Calculated properties

According to PBE0, ordered BaSe0.75Te0.25 (I4/mmm, tetragonal) (+0.5% uniaxial deformation along [110]) has a theoretical electronic band gap of 3.3 eV.
According to PBEsol0, LuAlTa2O8 (Cmmm) (on the lattice of ScAlTa2O8) has a theoretical electronic band gap of 4.8 eV.
At the PBEsol level, TiGaSi (Cmcm) (-2.4% biaxial strain in the (001) plane) shows a theoretical electronic band gap of 0.0 eV.
At the HSE06 level, Bi4 Se7 Sn1 (P-3m1, trigonal) shows a theoretical electronic band gap of 0.7 eV.
According to PBE0-1/3+SOC, K1 Na1 Te1 (P-62m, hexagonal) has a theoretical electronic band gap of 3.5 eV.
According to HSE06+D3, fluorite-type SrCl2 (Fm-3m) (-1.6% uniaxial strain along [110]) has a theoretical electronic band gap of 6.6 eV. Experimentally, unstrained SrCl2 (Fm-3m) has a band gap of 7.5 eV.
At the evGW0@r2SCAN level, orthorhombic lanthanum tantalate shows a theoretical electronic band gap of 5.6 eV.
At the HSE06 level, O2 Rb1 Sb1 (C2/c, monoclinic) (in the CsSbO2 lattice) shows a theoretical electronic band gap of 3.3 eV.
According to HSE06, ordered ZnSiPSb0.5As0.5 (C2, monoclinic) has a theoretical electronic band gap of 1.6 eV.
According to HSE06, ordered K0.25Rb0.75SrBi (I4mm, tetragonal) (+1.2% (001) biaxial strain) has a theoretical electronic band gap of 1.1 eV.
According to vdW-DF-cx, Si2 W2 Zr1 (P4/mbm, tetragonal) (in the ZrTa2Si2 lattice) has a theoretical electronic band gap of 0.0 eV.
According to WC, ordered In0.75Ga0.25P (Pmm2, orthorhombic) (in the In3GaAs4 lattice) (remark: doubtful: the gap is so narrow that the bands may be crossed or inverted) has a theoretical electronic band gap of 0.0 eV. In experiments on In0.75Ga0.25P (P63mc), the band gap is 1.6 eV (nanostructure, 10 K, photoluminescence assigned to band-to-band emission).
According to GW (G0W0 from r2SCAN), Ag1 Cu1 Ga2 S2 Se2 (P1, triclinic) (in the CuAgIn2S2Se2 lattice) has a theoretical electronic band gap of 0.7 eV.
According to r2SCAN+SOC, ordered Cd0.5Hg0.5S0.25Te0.75 (P3m1, trigonal) has a theoretical electronic band gap of 0.0 eV.
According to WC, In4PAs2Sb (P-42m) has a theoretical electronic band gap of 0.0 eV.
At the PBEsol level, Ba2 Ga1 (I4/mcm, tetragonal) shows a theoretical electronic band gap of 0.0 eV.